In the lab, unstrained Ru (P63/mmc) shows a volume of 13.57 Å³/atom (diffraction). According to PBE, hcp ruthenium in P6_3/mmc (+2.25% (10-10) biaxial strain) has an atomic volume of 14.2 Å³/atom.
According to PBE+D3, orthorhombic InGaAsSb in Pmm2 (+2.4% (100) biaxial strain) has a theoretical bandgap energy of 0.00 eV.
According to r2SCAN, tetragonal HgInGaTe4 (mercury indium gallium telluride) in I-4 (+2.25% (001) biaxial strain) has a directional harmonic mean hole mass ⟨1/m_h*⟩⁻¹ of 0.223 m0, a strain energy of 3.047 meV/atom and an average of the two in-plane principal stresses (tension taken as positive) of 0.603 GPa.
At the r2SCAN level, wurtzite indium arsenide shows a lowest q = 0 optical phonon frequency ν_opt (minus sign if imaginary) of 42.07 cm-1.
At the GFN1-xTB (tight binding) level, monoclinic InAl3NAs3 in Cm (+3% (001) biaxial strain) shows a strain energy of 7.181 meV/atom and an average of the two in-plane principal stresses (tension taken as positive) of 1.870 GPa.
When InCuS2 (I-42d) is measured, the formation enthalpy is -222 kJ/mol (give or take 0.034, from 902 to 1,110 K, by Knudsen-cell mass spectrometry). At the PET-OMAD-S (machine-learned potential) level, trigonal InCuS2 (indium copper sulfide) in P3m1 shows a formation energy of -0.43 eV per atom.
According to LDA, rhombohedral Li2BiSbO6 in R3 (+1.6% biaxial strain parallel to (0001), zero out-of-plane strain) has a theoretical minimum vertical band gap of 1.566 eV.
At the PBEsol level, BaSr2Zr3O9 in P-3m1 (on the lattice of BaSr2Ti3O9) shows an average electron effective mass of 0.42 m0.